First-principles data

With HSE06, we obtain for CsSiBr3 (P21/m) a calculated band gap of 3.96 eV.
With HSE06, we obtain for Cs2Ag3I7 (Pm) a calculated band gap of 1.45 eV.
Calculations on Tl2TiO3 (Cmcm) with HSE06 yield a calculated band gap of 2.73 eV.
In experiments on AlAs (F-43m), the band gap is 2.15 eV (zinc blende, 300 K, indirect). Calculations on zinc-blende AlAs (F-43m) with HSE06 yield a calculated band gap of 2.09 eV.
With HSE06, we obtain for K2CdI2F2 (I4/mmm) a calculated band gap of 3.70 eV.
Calculations on (HF)2(ClF3) (Cm) with HSE06 yield a calculated band gap of 4.95 eV.
Calculations on Na2TaAsO6 (Fm-3m) with HSE06 yield a calculated band gap of 4.58 eV.
Calculations on CsScSn2O6 (P-31m) with DD-r2SCANH with spin-orbit coupling yield a calculated band gap of 6.65 eV.
Experimentally, Cu2CdGeS4 (orthorhombic, Pmn21) has a band gap of 2.05 eV. With r2SCAN, we obtain for copper cadmium germanium sulfide (I-42m) a calculated band gap of 0.74 eV.
Calculations on InTa2S4 (Imm2) with r2SCAN yield a calculated band gap of 0.00 eV.
Calculations on Mo2H (P-31m) with PBEsol yield a calculated band gap of 0.00 eV.
Calculations on KHgBi (R3m) with r2SCAN+rVV10 yield a calculated band gap of 0.00 eV.
Calculations on VP3 (Pnma) (NSP calculation) with r2SCAN yield a calculated band gap of 0.00 eV.
Calculations on K2NiF5 (P21/c) with r2SCAN+U yield a calculated band gap of 1.73 eV.
With GW (G₀W₀@r2SCAN), we obtain for Na7LiO4 (R3m) a calculated band gap of 4.66 eV.
With HSE06, we obtain for Na3AuTe (P4/nmm) a calculated band gap of 0.00 eV.
With HSE06, we obtain for TlGe3TeI5 (P21/m) a calculated band gap of 2.12 eV.
Calculations on indium(I) chloride (Cmcm) with rev-vdW-DF2 yield a calculated band gap of 1.21 eV.
Calculations on Cs5CuI4 (P4/m) with HSE06 yield a calculated band gap of 2.19 eV.
Calculations on EuCl2 (Fm-3m) with r2SCAN+rVV10 yield a calculated band gap of 1.27 eV.
In the lab, TlCl (Pm-3m) shows a band gap of 3.2 eV (single crystal, luminescence excitation spectra). With HSE06, we obtain for rock salt thallium chloride (Fm-3m) a calculated band gap of 3.08 eV.
Calculations on Ca3MgSi2 (Pmc21) with HSE06 yield a calculated band gap of 0.38 eV.
Calculations on vacancy-ordered double perovskite potassium hexachloropalladate(IV) (Fm-3m) with HSE06 yield a calculated band gap of 2.15 eV.
Calculations on lithium orthoborate (P63/m) (start: r²SCAN) with GW (G₀W₀@r2SCAN) yield a calculated band gap of 7.59 eV.